[the Hubbard-I limit (on PBEsol, with multiplets scaled to measurement)] Ba2EuBiO6 (R-3): charge-transfer energy from the filled bands to the 4f shell = 3.4 eV, valence of the lanthanide in the Hubbard-I limit = 3